DFT (PBEsol) gives As₃H₂NaO₉ in P1̄ a lattice constant a of 7.248 Å, a lattice constant b of 7.563 Å, a lattice constant c of 7.947 Å, a density of 3.720 g/cm³, a mean distance to the nearest neighbour of 1.563 Å and a shortest distance from O to its first shell of neighbours of 1.012 Å. In the lab, As3H2NaO9 (P-1) shows a = 7.167, b = 7.575, c = 7.85 Å (diffraction structure determination, on the paper's own axes).